When tetragonal AuNbTi2N (P4/mmm) is calculated with DFT-r2SCAN, the number of 2p electrons per nitrogen atom in filled states is 4.1 and the occupied N 2p band center relative to the Fermi level is -5.68 eV. We ran DFT-r2SCAN on tetragonal ordered W0.4Mo0.6 (I4/mmm) and found that its absorption cross section per particle volume (C_abs/V) for a small sphere immersed in water, 400 to 700 nm is 9.2 μm²/μm³ and its absorption cross section per particle volume (C_abs/V) for a small sphere immersed in water, 700 to 1350 nm is 5.0 μm²/μm³. We ran DFT-r2SCAN on ThCr2Si2-type Ir2YSi2 and found that its density of electronic states at εF is 0.35 per eV per atom. We ran DFT-r2SCAN on orthorhombic InZn3Sr4 (Pmm2) and found that its Vzz at the In nucleus is -9.57 ×10²¹ V/m², its EFG asymmetry (In) is 0.78, its absolute value of the nuclear quadrupole coupling constant of indium is 179 MHz and its position of the highest-frequency peak in the indium NQR spectrum is 28.3 MHz. When orthorhombic AlNi2Ca (Pmmn) is calculated with DFT-r2SCAN, the interband ε2 at 0.5 eV is 58, the interband ε2 at 0.75 eV is 29, the interband ε2 at 1 eV is 28, the interband ε2 at 1.25 eV is 25, the interband ε2 at 1.5 eV is 21 and the interband ε2 at 2 eV is 14. When orthorhombic ordered Mg0.5Zn0.5S (Pmc2_1) is calculated with DFT-r2SCAN, the B0 is 68 GPa. We ran DFT-r2SCAN on rhombohedral AlZnIrLa (R3m) and found that its magnetic polarization J is 0.031 T and its P(EF) is -20 %. When orthorhombic HgCaSrAs2 (Cmc2_1) is calculated with r2SCAN+rVV10 shifted to the HSE06 gap, the na(589 nm) is 3.92, the nb(589 nm) is 3.88 and the refractive index nc at 589 nm is 3.79. We ran DFT-r2SCAN on hexagonal Zn6NbTi2 (P6/mmm) and found that its atomic volume is 15.1 A^3/atom. When monoclinic vanadium(V) oxyfluoride (VOF3) (Pc) is calculated with r2SCAN+SOC, the spin-orbit-induced spin splitting in the valence band is 3 meV and the conduction-band spin splitting is 5 meV. When Ba7Al4Ge9 (Fmm2) is calculated with DFT-r2SCAN, the unscreened plasma frequency is 1.56 eV, the RMS Fermi velocity is 2.73 ×10⁵ m/s, the λ × ρ0 is 62.8 ×10⁻¹⁶ Ω m², the lowest Drude plasma frequency is 0.98 eV, the max. plasma freq. is 2.31 eV and the resistivity scaling figure of merit ρλ for the best axis is 32.9 ×10⁻¹⁶ Ω m². When Ce2Hf2O5S2 (I4/mmm) is calculated with DFT-r2SCAN, the atomic volume is 17.5 A^3/atom. We ran DFT-r2SCAN on tetragonal Fe2La3Ge2N3 (I4/mmm) and found that its logarithmic volume derivative of the magnetic moment is 1.21 and its inverse volume compressibility is 126 GPa. We ran r2SCAN+U+rVV10 on tetragonal FeCuCl4 (P-42c) and found that its valence-band hole effective mass within the ab plane is 23 m_e and its hole effective mass along the c axis is 16 m_e. When tetragonal In2Zn5Te8 (I-4m2) is calculated with r2SCAN+rVV10, the density of states effective mass for electrons is 0.21 m_e, the effective density of states at the conduction band edge at 300 K is 2.3e+18 cm^-3, the energy separation to the next conduction band is 0.02 eV, the effective mass of holes is 0.59 m_e, the hole density-of-states effective mass is 0.94 m_e and the effective valence band density of states (300 K) is 2.3e+19 cm^-3. We ran DFT-r2SCAN on tetragonal PdMnHf2 (P4/mmm) and found that its interband ε2 at 0.5 eV is 43, its interband ε2 at 0.75 eV is 29, its interband ε2 at 1 eV is 18, its interband ε2 at 1.25 eV is 19, its interband ε2 at 1.5 eV is 20 and its interband ε2 at 2 eV is 20. When IrPt2Zn5 (I4/mmm) is calculated with DFT-r2SCAN, the atomic volume is 14.0 A^3/atom. When orthorhombic AlIn2Ba (Cmcm) is calculated with DFT-r2SCAN, the atomic volume is 29.6 A^3/atom. We ran DFT-r2SCAN on trigonal Pt2Ba3 (P-3m1) and found that its unscreened plasma frequency is 3.04 eV, its RMS Fermi velocity is 4.52 ×10⁵ m/s, its λ × ρ0 is 25.5 ×10⁻¹⁶ Ω m², its lowest Drude plasma frequency is 3.02 eV, its max. plasma freq. is 3.06 eV and its resistivity scaling figure of merit ρλ for the best axis is 24.9 ×10⁻¹⁶ Ω m². We ran DFT-r2SCAN on tetragonal Ir2TiMg (P4/mmm) and found that its interband ε2 at 0.5 eV is 47, its interband ε2 at 0.75 eV is 42, its interband ε2 at 1 eV is 35, its interband ε2 at 1.25 eV is 30, its interband ε2 at 1.5 eV is 30 and its interband ε2 at 2 eV is 31. When rhombohedral Zn10Au4Ag (R-3m) is calculated with DFT-r2SCAN, the average volume of silver atoms by Bader partitioning is 21.1 Å^3, the average volume of gold atoms by Bader partitioning is 24.4 Å^3 and the average volume of zinc atoms by Bader partitioning is 15.1 Å^3. We ran r2SCAN+rVV10 on rhombohedral Bi3SbTe6 (R-3m) and found that its Bader partial charge averaged over Bi sites is 0.77 e, its Bader partial charge averaged over Sb sites is 0.61 e and its Bader partial charge averaged over Te sites is -0.49 e. We ran DFT-HSE06 on orthorhombic PuK2Cl5 (Pnma) and found that its calculated bandgap is 3.43 eV. When monoclinic Pt5IrLa6 (C2/m) is calculated with DFT-r2SCAN, the formation energy is -1.16 eV/atom. We ran DFT-r2SCAN on orthorhombic In2AgBaGe (Imm2) and found that its optical reflectivity R at 450 nm is 53 %, its optical reflectivity R at 550 nm is 55 %, its optical reflectivity R at 633 nm is 55 % and its optical reflectivity R at 650 nm is 54 %. We ran r2SCAN+rVV10 on Y3InSe2 (Immm) and found that its density of electronic states at εF is 0.20 per eV per atom. When trigonal Mo4Ta5 (P-3m1) is calculated with DFT-r2SCAN, the atomic volume is 16.8 A^3/atom. When Cs3Cu2CdCl9 (C2/m) is calculated with r2SCAN+U+rVV10, the Vzz at the Cu nucleus is -18.0 ×10²¹ V/m², the EFG asymmetry (Cu) is 0.03, the absolute value of the nuclear quadrupole coupling constant of copper is 95.9 MHz, the position of the highest-frequency peak in the copper NQR spectrum is 47.9 MHz, the Vzz at the Cd nucleus is -14.7 ×10²¹ V/m² and the EFG asymmetry (Cd) is 0.10. We ran r2SCAN+rVV10 on monoclinic C3H8N2O (P2_1/c) and found that its atomic volume is 8.1 A^3/atom. In experiments on it, the volume is 9.08 Å³/atom (297 K, diffraction). We ran DFT-r2SCAN on monoclinic AlAu3Ti2 (P2/m) and found that its average volume of titanium atoms by Bader partitioning is 10.7 Å^3, its average volume of gold atoms by Bader partitioning is 23.8 Å^3 and its average volume of aluminum atoms by Bader partitioning is 7.3 Å^3. When monoclinic Ag3CuBa6 (P2_1/m) is calculated with DFT-r2SCAN, the calculated bandgap is 0.00 eV. We ran DFT-r2SCAN on hexagonal Zn5Hf (P-62m) and found that its unscreened plasma frequency is 3.79 eV, its RMS Fermi velocity is 5.03 ×10⁵ m/s, its λ × ρ0 is 20.0 ×10⁻¹⁶ Ω m², its lowest Drude plasma frequency is 3.44 eV, its max. plasma freq. is 3.95 eV and its resistivity scaling figure of merit ρλ for the best axis is 18.0 ×10⁻¹⁶ Ω m².